crystal  symmetry  system  measured  functional  cell volume per atom [Å³/atom]
Ti6PdPb  Pm-3  -  -  DFT-LDA  16.1
Li1 Sc1 Te2  P-3m1, trigonal  -  -  DFT-LDA  23.9
H6 In1 K1 Ru1  P312, trigonal  -  -  DFT-LDA  12.3
S1 Se1 Sn1  Cc, monoclinic  -  -  LAK  31.2
Cl4 In1 K2 Rb1  P2/m, monoclinic  -  -  DFT-LDA  29.2
Al2 La1 Si2  P-3m1, trigonal  -  -  r2SCAN+rVV10  21.6
In3GaAsSb3  R3m  -  -  r²SCAN  31.9
Ag1 Ga1 Pd2  P4/mmm, tetragonal  -  -  PET-OMat-S (machine-learned potential)  15.7
La6 O2 Ti3  I4/mmm, tetragonal  -  -  r²SCAN  26.8
NbPO5  P4/nmm  -  NbPO5 (P4/n): volume = 11.97 Å³/atom (298 K, diffraction)  r²SCAN  12.1
Au1 Li3  Fm-3m, cubic  -  volume = 15.64 Å³/atom (diffraction)  GGA-PBEsol  15.0
Cu2 Ge1 S2 Se1  Imm2, orthorhombic  -1% (001) biaxial strain  -  DFT-LDA  18.7